Calculated properties

Formula; Space group; System; experimental value; Functional; Computed widest gap in the density of states around E_F [eV]; Computed E_LUMO − E_HOMO [eV]
CdZnSSe; P3m1, trigonal; neutral sulfur self-interstitial, 36 atoms per supercell; Cd0.5Zn0.5S0.5Se0.5 (wurtzite, P63mc): band gap = 2.45 eV (film, 300 K, optical transmission); DFT-PBE; 0.755; 0.755